First-principles data

- Ag₂InAlTe₄ in No. 82: r2SCAN+rVV10 shear modulus 15 GPa, Young's modulus 41 GPa
- B20 osmium monosilicide: r2SCAN, harmonic lowest Γ-point optical phonon frequency (r2SCAN, negative if imaginary) 125 1/cm, ω_max(Γ) (r2SCAN, no LO-TO splitting) 478 1/cm, lowest phonon frequency at cell-doubling wave vectors from r2SCAN (negative values denote imaginary modes) 79 1/cm, r2SCAN most negative phonon frequency (0 if no imaginary modes) 0 1/cm, max. phonon freq. (r2SCAN) 518 1/cm, first moment of the normalized r2SCAN phonon density of states 259 1/cm
- monoclinic gallium(III) selenide: hybrid DFT (HSE06) calculated energy gap 2.10 eV; vs experiment: band gap 1.96 eV (β, 300 K, indirect, electroabsorption)
- CH₂B₃N₃ in No. 25: hybrid DFT (HSE06) calculated Eg (direct) 5.86 eV
- LiPtGa in P-3m1, spin-orbit: if heavy: Ziman's formula (on r2SCAN's electron-phonon coupling, with PBEsol's spin-orbit correction) temperature coefficient of the phonon-limited resistivity at 300 K (r2SCAN, with any spin-orbit correction) 0.358 % per K
- MgNi2O3 in Immm: r2SCAN+U bulk modulus K 197 GPa
- Ir₂FeSn in No. 123: DFT (r2SCAN) cell volume per atom 15.2 A^3/atom
- Hg₄Ga₂Te₆IBr in No. 8: r2SCAN+rVV10 bulk modulus K 23 GPa
- HgCd2SeS2 in Cmc21, (110) surface: r2SCAN+rVV10 IP 6.08 eV
- Hf₂Nb₉Tc in No. 123: PBEsol with the coupling to phonons electronic specific heat coefficient γ 82.15 mJ/(mol K²)
- Nb₄CN₂ in No. 139, spin-orbit: if heavy: r2SCAN with the coupling to phonons γ (r2SCAN, with SOC correction if any) 13.74 mJ/(mol K²)
- FePd₃ in No. 194: phonons alone in PBEsol, with the spins held in order, at 300 K intrinsic (phonon-limited) resistivity ρ at 300 K 4.58 micro-ohm cm, electron mean free path due to electron-phonon scattering at 300 K 50.2 nm
- WTe₃O₉ in No. 147: r2SCAN+rVV10 ΔEf -1.44 eV atom⁻¹
- SrBe2B in Cmmm, (001) surface: r2SCAN+rVV10 specific surface energy 0.63 J/m2
- lithium gallate in No. 33: DFT (r2SCAN) bulk modulus K 95 GPa
- YHfTaB₆ in No. 183: DFT (r2SCAN) ρ_calc 9.28 g cm⁻³, energy relative to competing phases 17 meV/atom, atomisation energy per atom 7.04 eV atom⁻¹, total density of states (TDOS) at EF 0.12 per eV per atom
- Mg₄P₆N₁₂S (211) surface in No. 217: DFT (r2SCAN) (remark: may be polar) specific surface energy 2.19 J/m2
- Y3AlN2 in P63/mmc: DFT (r2SCAN) ΔEf -1.36 eV atom⁻¹
- TlGeO₃ in No. 221: r2SCAN+rVV10 ΔEf -1.20 eV atom⁻¹
- Zr₅Cu₄ (103) surface in No. 139: DFT (r2SCAN) specific surface energy 1.95 J/m2
- MgPd₃B in No. 62: DFT (r2SCAN) ΔEf -0.48 eV atom⁻¹
- YNiSb in No. 186: DFT (r2SCAN) cell volume per atom 21.0 A^3/atom; vs experiment: YNiSb (F-43m): volume 20.96 Å³/atom (diffraction)
- Pd₃USe₄ in No. 223: DFT (r2SCAN) net magnetization 0.32 μ_B/atom
- LiMgScWN₄ in No. 7: r2SCAN, for one domain at 0 K magnitude of the longitudinal piezoelectric coefficient d33 along c 29.8 pC/N